DFT results

Compound	Symmetry	Method	Result	experimental value
TaNbS5	Pmm2	DFT (PBE)	formation enthalpy -0.60 eV per atom	-
CaCl2-type CaBr₂	No. 58	DFT (PBEsol)	atomic volume 32.0 Å^3/atom	volume 32.74 Å³/atom (diffraction)